Simulation summary

compound	space group	system	method	remark	highest optical phonon frequency at Γ [cm⁻¹]	experimental value
α-boron	R-3m, #166	-	r²SCAN	without LO-TO splitting	1193	-
B19 MoRh	Pmma, #51	-	GGA-PBEsol	without LO-TO splitting	224	-
ZrHf2Mo	P4/mmm	-	PET-OMat-S (machine-learned potential)	without LO-TO splitting	156	-
trigonal barium disilicide	-	-2.4% uniaxial strain along [0001]	PET-OMat-S (machine-learned potential)	without LO-TO splitting	382	BaSi2 (orthorhombic, Pnma): highest zone-centre phonon = 486 cm⁻¹ (film, Raman microscopy)
K2Na2GeO4	C2/m	-	r²SCAN	without LO-TO splitting	551	-
InGa3P3As	Amm2, #38	-1% uniaxial strain along [001]	GGA-PBEsol	without LO-TO splitting	358	-
In2Ga2NSb3	P3m1, #156	on the lattice of In2Al2NSb3	GGA-PBEsol	without LO-TO splitting	495	-
CaTiF6	Fm-3m	+1% uniaxial strain along [110]	r²SCAN	without LO-TO splitting	653	-
LaAg2GeSi	I4mm, #107	-1.2% biaxial strain in the (001) plane	HISS	without LO-TO splitting	369	-
CSi7	Cm	-	r²SCAN	without LO-TO splitting	726	-
Th3P4-type hafnium(IV) nitride	-	-	PET-MAD-S 1.6 (machine-learned potential)	without LO-TO splitting	670	-
ordered Hf0.5Zr1.5Pd	P4mm, #99	-	r²SCAN	without LO-TO splitting	225	-